DFT results

1. tetragonal Ba2YTaO6: HSE06 calculated bandgap 5.08 eV [experimental value: Ba2YTaO6 (Fm-3m): band gap 4.6 eV (powder, diffuse reflectance)]